- C$_7$Si (space group P$\bar{4}$3m), (001) biaxial strain, ε = +1.6%: PBE cell volume per atom 7.1 Å³ per atom
- Mo$_3$Se$_8$Ti (space group P$\bar{6}$m2): r2SCAN+rVV10 ΔH$_f$ -0.85 eV/atom
- AlN$_3$Y$_2$ (space group I4/mmm): PBE ΔH$_f$ -1.34 eV/atom
- N$_6$Nb$_2$Ti$_3$Zr (space group P3m1), at a pressure of 12 GPa: r2SCAN relative volume change -3.697 %
- AlCo$_4$Si$_4$ (space group P4/mmm): PBE maximum atom-resolved spin moment 0.130 μB
- AlGa$_2$P$_2$Sb (space group P3m1), keeping the Ga$_2$AlAs$_2$Sb lattice: SevenNet-0 (machine-learned potential) K$_0$ 33 GPa
- Co$_7$Pd$_3$ (space group P3m1): MEAM (force field) lowest Γ-point phonon frequency excluding acoustic modes (imaginary reported as negative) 47.22 1/cm
- cobalt (space group Fm$\bar{3}$m): LDA net spin moment 1.59 μB/atom [lab value: saturation moment per atom = 1.7 μB (fcc, bulk phase value)]
- GeSiCS, sheet: HSE06 (remark: doubtful) electron affinity χ 2.93 eV
- AgCu$_2$Pd (space group P4/mmm): PET-OMAD-S (machine-learned potential) ΔH$_f$ -0.03 eV/atom
- AlGaTi$_2$ (space group Pmmm): PET-OMAD-S (machine-learned potential) shear modulus (VRH average) 61.51 GPa, polycrystalline Young's modulus (Hill) 156.3 GPa
- AuCsO$_2$ (space group P6$_3$/mmc): PBE D(E) averaged from about 0.2 eV below to about 0.2 eV above E$_F$ 0.432 states/eV per atom
- W (space group Im-3m): revPBE K$_0$ 298 GPa [lab value: bulk modulus = 300 GPa (single crystal, from elastic constants)]
- aluminum arsenide, (111) biaxial strain, ε = +2%: PBE calculated smallest valence-to-conduction band gap at the same k-point 1.369 eV [lab value: unstrained AlAs (zincblende, F-43m): smallest direct gap = 3.02 eV (300 K, earlier measurement quoted from literature)]
- B3 aluminum phosphide, (110) biaxial strain, ε = -0.8%: PBE0 calculated bandgap 3.02 eV [lab value: unstrained AlP (F-43m): band gap = 2.45 eV (300 K)]
- spinel O$_4$Sc$_2$Zn: PBEsol K$_0$ 162 GPa